Calculations on monoclinic C₁₆H₁₀ZnN₄S₄ (C2) with MACE-MPA-0+D3(BJ) (machine-learned potential) (remark: doubtful: it relaxed to a cell whose proportions differ from the given one's by over 8%) yield a volume of 12.4 Å³/atom.

With rev-vdW-DF2, we obtain for hexagonal MoSe₂ (molybdenum diselenide) (P6̄m2) (at 4 gigapascals) a volume of 19.6 Å³/atom.

Calculations on orthorhombic Ag₃CuLaSi₂ (Amm2) with PET-OMat-S (machine-learned potential) yield a volume of 18.5 Å³/atom.

With rev-vdW-DF2, we obtain for hexagonal NbS₄Se₄W₃ (P6̄m2) ((0001) in-plane biaxial strain of -3%) a volume of 18.7 Å³/atom.

With MACE-MPA-0 (machine-learned potential), we obtain for trigonal MoTa₅ (P3̄m1) a volume of 17.8 Å³/atom.

With r2SCAN+rVV10, we obtain for monoclinic NiPS₃ (nickel thiophosphate) (C2/m) a volume of 18.5 Å³/atom.

Calculations on hexagonal GaSn (P6̄m2) with PBEsol yield a volume of 22.5 Å³/atom.

With PBEsol, we obtain for Ir4Mg3Si (I4/mmm) a volume of 13.9 Å³/atom.

With HSE06, we obtain for trigonal AlCsF₆Hg (P312) a volume of 19.4 Å³/atom.

With PET-MAD-S 1.6 (machine-learned potential), we obtain for cubic BaPtSn (P2₁3) a volume of 30.5 Å³/atom.

With PBEsol, we obtain for monoclinic I₂O₂Sr₂Zn (C2/m) a volume of 24.0 Å³/atom.

Calculations on rhombohedral Hf₃In₂ (R3̄m) (at 1 gigapascals) with LDA yield a volume of 20.3 Å³/atom.

Calculations on orthorhombic K₂MnF₄ (potassium tetrafluoromanganate(II)) (Fmmm) with MACE-MPA-0+D3(BJ) (machine-learned potential) yield a volume of 17.1 Å³/atom.

Calculations on trigonal Cs₃FH₂ (P3̄m1) with PBEsol yield a volume of 29.0 Å³/atom.

With PBEsol, we obtain for Rh2CuAl4 (I4/mmm) a volume of 14.1 Å³/atom.

Calculations on rhombohedral Ag₂Al₄Cu (R3m) ((0001) in-plane biaxial strain of -1%) with r2SCAN yield a volume of 15.3 Å³/atom.

Calculations on L12 Rh₃V ((111) in-plane biaxial strain of +0.8%) with r2SCAN yield a volume of 13.7 Å³/atom. Experimentally, unstrained Rh3V (Pm-3m) has a volume of 13.66 Å³/atom (diffraction).

With MACE-MPA-0 (machine-learned potential), we obtain for monoclinic Ca₃O₆Ru (C2/m) a volume of 13.4 Å³/atom.

With WC, we obtain for AlB2-type VB2 (P6/mmm) a volume of 7.7 Å³/atom. In the lab, it shows a volume of 7.93 Å³/atom (295 K, diffraction).

With HSE06, we obtain for AlB2 (P6/mmm) (+3% uniaxial strain along [11-20]) a volume of 8.7 Å³/atom.

Calculations on orthorhombic ordered BaHf₀.₅Zr₀.₅F₆ (C222) ((100) in-plane biaxial strain of +1%) with CHGNet 0.3.0 (machine-learned potential) yield a volume of 15.8 Å³/atom.

With HSE06, we obtain for MoB (I41/amd) (+1% uniaxial strain along [001]) a volume of 10.2 Å³/atom. As measured, unstrained MoB (I41/amd) has a volume of 10.23 Å³/atom (diffraction).

Calculations on SrMg5Bi4 (P-3m1) with PBEsol yield a volume of 29.4 Å³/atom.

Calculations on rhombohedral HfN₇Zr₆ (R3̄m) (at 3 gigapascals) with PET-OMat-S (machine-learned potential) yield a volume of 11.9 Å³/atom.